compound & symmetry & functional & result & expt. \\
\hline
SrMg$_2$As$_2$ & P-3m1 & Boltzmann equation in r2SCAN & relative coherence contribution to the lattice thermal conductivity at 300 K (BTE, r2SCAN) 0.85 %; max-to-min anisotropy ratio of the phonon thermal conductivity at 300 K from r²SCAN BTE calculations 1.09; lattice thermal conductivity along the least conductive direction at 300 K (BTE, r2SCAN) 7.65 W/(m K); mode-averaged phonon linewidth normalized by frequency at 300 K with the r2SCAN meta-GGA 0.9 %; mean κ$_{lat}$ at T = 300 K obtained by solving the phonon Boltzmann equation with r2SCAN force constants 8.08 W/(m K) & - \\
LiNbO3-type lithium tantalate & - & Boltzmann equation in r2SCAN & relative coherence contribution to the lattice thermal conductivity at 300 K (BTE, r2SCAN) 6.26 %; max-to-min anisotropy ratio of the phonon thermal conductivity at 300 K from r²SCAN BTE calculations 1.39; lattice thermal conductivity along the least conductive direction at 300 K (BTE, r2SCAN) 5.95 W/(m K); average frequency-normalised phonon linewidth at 300 K (Boltzmann transport, r2SCAN) 2.59 %; mean phonon thermal conductivity at 300 K calculated with the r2SCAN functional 6.73 W/(m K) & thermal conductivity 4.4 W/(m K) (trigonal) \\
Bi$_3$ScSe$_6$ & P2$_1$/m & r2SCAN+rVV10 & formation energy from the elements -0.73 eV atom⁻¹ & - \\
Sn$_2$Te$_2$Se (0001) & R-3m & r2SCAN+rVV10 & work function 4.90 eV & - \\
Ni$_5$ZrO$_4$(BO$_3$)$_2$ & Pmc2$_1$ & r2SCAN+U, for one domain at 0 K & magnitude of the longitudinal piezoelectric coefficient d$_{33}$ along c 1.7 pC/N & - \\
calcium metagermanate (CaGeO$_3$) & P-1 & r2SCAN & r2SCAN phonon thermal conductivity in the a direction at 300 K from Boltzmann transport theory 1.98 W/(m K); r2SCAN lattice thermal conductivity κ$_L$ in the b direction at 300 K from the phonon Boltzmann equation 2.12 W/(m K); c-axis lattice thermal conductivity at 300 K from the Boltzmann transport equation with r2SCAN 2.20 W/(m K); cutoff MFP giving half of the total lattice thermal conductivity at 300 K by the BTE with the r2SCAN meta-GGA 18.8 nm; Tr(κ$_L$)/3 of the isotopically pure material at 300 K (BTE, r2SCAN functional) 2.17 W/(m K); 4ph scattering rate Γ$_{4ph}$ normalised by the total rate for heat-carrying modes at 300 K (BTE with r2SCAN force constants) 11.9 % & - \\
CaTi$_2$O$_4$ & Cmcm & r2SCAN+U & average volume per atom 11.1 Å3/atom & volume 10.87 Å³/atom (diffraction) \\
Ca2PdH4 & Pnma & HSEsol & magnetic moment 0.00 μ_B/atom & - \\